Computed values

With r²SCAN, quasi-harmonic to first order, we obtain for Ag4Zn [I4/m] a direction-averaged linear expansion coefficient αL(300 K) computed with the r2SCAN functional of 21.6 ×10⁻⁶ K⁻¹, a thermodynamic Gruneisen parameter γth at T = 300 K from the r2SCAN meta-GGA of 2.71 and a (∂P/∂T)_V at 300 K (r2SCAN) of 6.59 MPa/K. With r²SCAN, quasi-harmonic to first order, we obtain for andalusite (Al2SiO5) a direction-averaged linear expansion coefficient αL(300 K) computed with the r2SCAN functional of 6.0 ×10⁻⁶ K⁻¹, a mean αL (r²SCAN, 300–1000 K) of 7.8 ×10⁻⁶ K⁻¹, a thermodynamic Gruneisen parameter γth at T = 300 K from the r2SCAN meta-GGA of 1.14, a (∂P/∂T)_V at 300 K (r2SCAN) of 2.70 MPa/K, a linear thermal expansion coefficient along the a axis at 300 K (r2SCAN) of 10.9 ×10⁻⁶ K⁻¹ and an αb (300 K, r2SCAN) of 6.8 ×10⁻⁶ K⁻¹. As measured, Al2SiO5 (Pnnm) has a linear thermal expansion coefficient of 8.7 10⁻⁶/K (andalusite, 298 to 573 K), a Grüneisen parameter of 1.283 (andalusite, 298 K) and a linear thermal expansion coefficient of 6.2 10⁻⁶/K (andalusite, 293 to 1273 K). Calculations on ScAl(BO3)2 [R-3, #148] with r²SCAN, quasi-harmonic to first order yield a direction-averaged linear expansion coefficient αL(300 K) computed with the r2SCAN functional of 5.2 ×10⁻⁶ K⁻¹, a mean αL (r²SCAN, 300–1000 K) of 6.8 ×10⁻⁶ K⁻¹, a thermodynamic Gruneisen parameter γth at T = 300 K from the r2SCAN meta-GGA of 1.07 and a (∂P/∂T)_V at 300 K (r2SCAN) of 2.93 MPa/K. With r²SCAN, quasi-harmonic to first order, we obtain for Y7ZrW4N16 [Pm, #6] a direction-averaged linear expansion coefficient αL(300 K) computed with the r2SCAN functional of 5.8 ×10⁻⁶ K⁻¹, a mean αL (r²SCAN, 300–1000 K) of 6.8 ×10⁻⁶ K⁻¹, a thermodynamic Gruneisen parameter γth at T = 300 K from the r2SCAN meta-GGA of 1.14 and a (∂P/∂T)_V at 300 K (r2SCAN) of 2.39 MPa/K. Calculations on YCoC [Pmmm] with r²SCAN, quasi-harmonic to first order yield a direction-averaged linear expansion coefficient αL(300 K) computed with the r2SCAN functional of 5.9 ×10⁻⁶ K⁻¹, a mean αL (r²SCAN, 300–1000 K) of 7.0 ×10⁻⁶ K⁻¹, a thermodynamic Gruneisen parameter γth at T = 300 K from the r2SCAN meta-GGA of 1.04 and a (∂P/∂T)_V at 300 K (r2SCAN) of 2.28 MPa/K. With r²SCAN, quasi-harmonic to first order, we obtain for Er2SiO4Se [Pbcm, #57] a direction-averaged linear expansion coefficient αL(300 K) computed with the r2SCAN functional of 8.7 ×10⁻⁶ K⁻¹, a mean αL (r²SCAN, 300–1000 K) of 9.9 ×10⁻⁶ K⁻¹, a thermodynamic Gruneisen parameter γth at T = 300 K from the r2SCAN meta-GGA of 1.38 and a (∂P/∂T)_V at 300 K (r2SCAN) of 3.16 MPa/K. With r²SCAN, quasi-harmonic to first order, we obtain for cubic perovskite CsMgF3 a direction-averaged linear expansion coefficient αL(300 K) computed with the r2SCAN functional of 21.9 ×10⁻⁶ K⁻¹, a thermodynamic Gruneisen parameter γth at T = 300 K from the r2SCAN meta-GGA of 1.83 and a (∂P/∂T)_V at 300 K (r2SCAN) of 4.57 MPa/K. Calculations on AuAlO2 [R-3m, #166] with r²SCAN, quasi-harmonic to first order yield a direction-averaged linear expansion coefficient αL(300 K) computed with the r2SCAN functional of 7.2 ×10⁻⁶ K⁻¹, a mean αL (r²SCAN, 300–1000 K) of 8.7 ×10⁻⁶ K⁻¹, a thermodynamic Gruneisen parameter γth at T = 300 K from the r2SCAN meta-GGA of 1.47 and a (∂P/∂T)_V at 300 K (r2SCAN) of 4.02 MPa/K. With r²SCAN, quasi-harmonic to first order, we obtain for Ni3Sb [Pm-3m, #221] a direction-averaged linear expansion coefficient αL(300 K) computed with the r2SCAN functional of 14.1 ×10⁻⁶ K⁻¹, a mean αL (r²SCAN, 300–1000 K) of 14.9 ×10⁻⁶ K⁻¹, a thermodynamic Gruneisen parameter γth at T = 300 K from the r2SCAN meta-GGA of 2.41 and a (∂P/∂T)_V at 300 K (r2SCAN) of 7.64 MPa/K. Calculations on CuBe2AlO4 [P-3m1, #164] with r²SCAN, quasi-harmonic to first order yield a direction-averaged linear expansion coefficient αL(300 K) computed with the r2SCAN functional of 5.9 ×10⁻⁶ K⁻¹, a mean αL (r²SCAN, 300–1000 K) of 8.5 ×10⁻⁶ K⁻¹, a thermodynamic Gruneisen parameter γth at T = 300 K from the r2SCAN meta-GGA of 1.14 and a (∂P/∂T)_V at 300 K (r2SCAN) of 3.47 MPa/K. Calculations on Pr2TaNbO8 [C2] with r²SCAN, quasi-harmonic to first order yield a direction-averaged linear expansion coefficient αL(300 K) computed with the r2SCAN functional of 13.5 ×10⁻⁶ K⁻¹, a mean αL (r²SCAN, 300–1000 K) of 14.5 ×10⁻⁶ K⁻¹, a thermodynamic Gruneisen parameter γth at T = 300 K from the r2SCAN meta-GGA of 2.01 and a (∂P/∂T)_V at 300 K (r2SCAN) of 4.70 MPa/K. Calculations on Lu2Si2O7 [P21/c, #14] with r²SCAN, quasi-harmonic to first order yield a direction-averaged linear expansion coefficient αL(300 K) computed with the r2SCAN functional of 2.2 ×10⁻⁶ K⁻¹, a mean αL (r²SCAN, 300–1000 K) of 3.3 ×10⁻⁶ K⁻¹, a thermodynamic Gruneisen parameter γth at T = 300 K from the r2SCAN meta-GGA of 0.43 and a (∂P/∂T)_V at 300 K (r2SCAN) of 0.98 MPa/K. In experiments on Lu2Si2O7 (C2/m), the linear thermal expansion coefficient is 5.4 10⁻⁶/K (polycrystal, 295 to 1523 K, dilatometry up to 1250 °C). Calculations on CrZrV2O6 [R3] with r²SCAN, quasi-harmonic to first order yield a direction-averaged linear expansion coefficient αL(300 K) computed with the r2SCAN functional of 5.0 ×10⁻⁶ K⁻¹, a mean αL (r²SCAN, 300–1000 K) of 6.5 ×10⁻⁶ K⁻¹, a thermodynamic Gruneisen parameter γth at T = 300 K from the r2SCAN meta-GGA of 1.03 and a (∂P/∂T)_V at 300 K (r2SCAN) of 3.02 MPa/K. With r²SCAN, quasi-harmonic to first order, we obtain for AlRhO3 [P63/mmc, #194] a direction-averaged linear expansion coefficient αL(300 K) computed with the r2SCAN functional of 4.6 ×10⁻⁶ K⁻¹, a mean αL (r²SCAN, 300–1000 K) of 6.4 ×10⁻⁶ K⁻¹, a thermodynamic Gruneisen parameter γth at T = 300 K from the r2SCAN meta-GGA of 1.17 and a (∂P/∂T)_V at 300 K (r2SCAN) of 3.27 MPa/K. Calculations on Hf3Ir4Al [P4/mmm, #123] with r²SCAN, quasi-harmonic to first order yield a direction-averaged linear expansion coefficient αL(300 K) computed with the r2SCAN functional of 7.5 ×10⁻⁶ K⁻¹, a mean αL (r²SCAN, 300–1000 K) of 7.7 ×10⁻⁶ K⁻¹, a thermodynamic Gruneisen parameter γth at T = 300 K from the r2SCAN meta-GGA of 2.10 and a (∂P/∂T)_V at 300 K (r2SCAN) of 5.11 MPa/K. With r²SCAN, quasi-harmonic to first order, we obtain for weberite-type Y3TaO7 [C2221, #20] a direction-averaged linear expansion coefficient αL(300 K) computed with the r2SCAN functional of 4.1 ×10⁻⁶ K⁻¹, a mean αL (r²SCAN, 300–1000 K) of 5.1 ×10⁻⁶ K⁻¹, a thermodynamic Gruneisen parameter γth at T = 300 K from the r2SCAN meta-GGA of 0.71 and a (∂P/∂T)_V at 300 K (r2SCAN) of 1.73 MPa/K.